{"formula": "B2NAs", "sg": "No. 187", "xc": "rev-vdW-DF2", "remark": "doubtful", "unit-cell edge length c [Å]": 6.697}
{"formula": "FeNi2O3", "sg": "P-3m1", "case": "+1.6% biaxial strain in the (10-10) plane", "xc": "DFT-PBEsol", "remark": "not the ground state", "unit-cell edge length c [Å]": 7.385, "mass per unit volume [g cm⁻³]": 6.687, "⟨dNN⟩ [Å]": 2.058, "shortest bond length from O to its first coordination sphere [Å]": 2.038, "longest O–X distance (X = first-shell neighbor) [Å]": 2.133, "lattice strain Δd/d0 of the (10-10) planes [%]": -2.117}
{"formula": "Mn3Cu3ZnAl5", "sg": "No. 99", "case": "uniaxially strained by -1.6% along [100]", "xc": "DFT-PBEsol", "unit-cell edge length c [Å]": 20.11, "mass per unit volume [g cm⁻³]": 6.072, "⟨dNN⟩ [Å]": 2.557, "shortest bond length from Mn to its first coordination sphere [Å]": 2.544, "longest Mn–X distance (X = first-shell neighbor) [Å]": 2.767, "average Poisson strain [%]": 0.655}
{"formula": "ordered Cs0.5Rb0.5", "sg": "No. 123", "case": "biaxially strained by +2% in the (100) plane", "xc": "DFT-PBE", "unit-cell edge length c [Å]": 7.493, "mass per unit volume [g cm⁻³]": 1.701, "⟨dNN⟩ [Å]": 5.259, "shortest bond length from Rb to its first coordination sphere [Å]": 5.259, "longest Rb–X distance (X = first-shell neighbor) [Å]": 5.410, "lattice strain Δd/d0 of the (100) planes [%]": -0.855}
{"formula": "CuGaO2 (copper gallium oxide)", "sg": "No. 160", "case": "biaxially strained by -1.2% in the (10-10) plane", "xc": "DFT (LDA)", "unit-cell edge length c [Å]": 15.16, "mass per unit volume [g cm⁻³]": 6.078, "⟨dNN⟩ [Å]": 1.871, "shortest bond length from Ga to its first coordination sphere [Å]": 1.824, "longest Ga–X distance (X = first-shell neighbor) [Å]": 1.937, "expt.": "unstrained CuGaO2 (R-3m): density = 6.034 g/cm³ (X-ray)"}
{"formula": "ordered BaZr0.5Ti0.5O3", "sg": "No. 123", "case": "biaxially strained by -0.5% in the (100) plane", "xc": "DFT-PBEsol", "unit-cell edge length c [Å]": 8.100, "mass per unit volume [g cm⁻³]": 6.212, "⟨dNN⟩ [Å]": 2.168, "shortest bond length from O to its first coordination sphere [Å]": 1.931, "longest O–X distance (X = first-shell neighbor) [Å]": 2.119, "lattice strain Δd/d0 of the (100) planes [%]": 0.298}
{"formula": "CuPt-ordered GaP0.5As0.5", "case": "uniaxially strained by +1% along [11-20]", "xc": "DFT-PBE", "unit-cell edge length c [Å]": 19.46, "mass per unit volume [g cm⁻³]": 4.552, "⟨dNN⟩ [Å]": 2.411, "shortest bond length from As to its first coordination sphere [Å]": 2.455, "longest As–X distance (X = first-shell neighbor) [Å]": 2.485, "average Poisson strain [%]": -0.214}
{"formula": "calcite-type cadmium carbonate", "case": "biaxially strained by -1.5% in the (10-10) plane", "xc": "DFT-r2SCAN", "unit-cell edge length c [Å]": 16.04, "mass per unit volume [g cm⁻³]": 5.018, "⟨dNN⟩ [Å]": 1.488, "shortest bond length from Cd to its first coordination sphere [Å]": 2.282, "longest Cd–X distance (X = first-shell neighbor) [Å]": 2.308, "lattice strain Δd/d0 of the (10-10) planes [%]": 1.543, "expt.": "unstrained CdCO3 (R-3c): a = 4.92, c = 16.295 Å (powder XRD); unstrained CdCO3 (otavite, R-3c): density = 5.0265 g/cm³ (X-ray)"}